WC predicts that monoclinic NbMoS$_{3}$ (space group P2$_{1}$/m) has a DOS within ~0.2 eV of E$_{F}$ of 0.353 states/eV per atom.

PET-OMat-S (machine-learned potential) predicts that monoclinic Sn$_{3}$Ge$_{4}$S$_{7}$ (space group C2/m) has a Hill shear modulus of 30.83 GPa, a Hill-averaged Young's modulus of 75.30 GPa, a polycrystalline Poisson's ratio ν (Hill average) of 0.221, a polycrystalline longitudinal sound velocity of 4.310 km/s, a polycrystalline transverse sound velocity of 2.579 km/s and a θ$_{D}$ from the mean sound velocity of 301.9 K.

LDA+U predicts that tetragonal Li$_{3}$CuO$_{3}$ (space group P4$_{2}$/mnm) has a theoretical minimum direct band gap of 1.380 eV.

DFT-r2SCAN gives tetragonal BaSrIrO$_{4}$ (space group I4mm) a V/N of 14.7 Å³ per atom.

DFT-PBE predicts that HfZr3O8 (space group P2) has a compression modulus of 166 GPa.

MACE-MPA-0 (machine-learned potential) predicts that TiHf2NbO8 (space group Cmmm) (+0.8% biaxial strain in the (001) plane) has a V/N of 12.3 Å³ per atom.

DFT-PBE predicts that orthorhombic CoRhPt$_{2}$Cu$_{2}$ (space group Pmm2) has a magnetic moment of 0.50 μB/atom.

r2SCAN+D3(BJ) gives HgGeF6 (space group P4/mmm) a DOS within ~0.2 eV of E$_{F}$ of 0.104 states/eV per atom.

DFT-r2SCAN gives Y2HfTiO7 (space group Cm) a heat of formation of -3.65 eV atom⁻¹.

Experimentally, ZrC (NaCl type, Fm-3m) has a formation enthalpy of -44 kcal/mol (298 K). DFT-r2SCAN predicts that ZrC (space group P-6m2) has a heat of formation of -0.31 eV atom⁻¹.

DFT-HSE06 gives trigonal HfSSe (space group P3m1) a theoretical energy band gap of 1.24 eV.

PET-MAD-S 1.6 (machine-learned potential) predicts that tetragonal Ga$_{2}$TeSe (space group P4/mmm) has a softest optical mode frequency at q = 0 (negative if unstable) of -69.62 cm-1.

When Ta (P-421m) is measured, the volume is 18.41 Å³/atom (diffraction). optB88-vdW predicts that hcp Ta has a V/N of 18.6 Å³ per atom.

HSE06@PBE predicts that SiGeN2O (space group P21) (+2% biaxial strain in the (100) plane) has a theoretical minimum direct band gap of 5.111 eV.

DFT-HSE06 gives a sheet of Sn2SSe3 (remark: doubtful: the cells may differ in a second way, such as a distortion that only some of them made, so their differences needn't come from the stated change) a theoretical minimum direct band gap of 1.671 eV.

SevenNet-0 (machine-learned potential) gives monoclinic Ga$_{3}$LuO$_{6}$ (space group Cm) (remark: without LO-TO splitting) a highest Γ-point phonon frequency of 749 cm-1.

GLLB-SC gives K3ScCl6 (space group Fm-3m) a theoretical energy band gap of 7.13 eV.

PBE+D3(BJ) predicts that orthorhombic Ta$_{3}$NbS$_{8}$ (space group Pmm2) (+1% biaxial strain in the (010) plane) (remark: doubtful) has a DOS within ~0.4 eV of E$_{F}$ of 0.632 states/eV per atom.

HSE06@PBE predicts that rhombohedral GeSi$_{3}$ (space group R3m) has a theoretical energy band gap of 1.10 eV.

DFT-r2SCAN gives HfNb2TiC4 (space group R3m) a V/N of 11.3 Å³ per atom.

BLYP gives orthorhombic Nb$_{2}$VN$_{3}$ (space group Immm) (at 4.5 GPa) a theoretical energy band gap of 0.00 eV.

DFT-PBEsol predicts that Mn2FePtCu4 (space group Pmm2) has a DOS within ~0.2 eV of E$_{F}$ of 0.599 states/eV per atom, a spin polarisation in the vicinity of the Fermi level of -25.24 % and a largest single-site spin moment (m$_{max}$) of 3.517 Bohr magnetons.

PET-OMat-S (machine-learned potential) gives PdAu3Cu (space group P3m1) (remark: without LO-TO splitting) a highest Γ-point phonon frequency of 193 cm-1.

DFT (LDA) gives FeCo2NiB2 (space group Cm) (+2% biaxial strain in the (010) plane) (remark: doubtful: the average over energy may be far from the value at the Fermi level itself, and can even change the other way) a DOS within ~0.2 eV of E$_{F}$ of 1.175 states/eV per atom.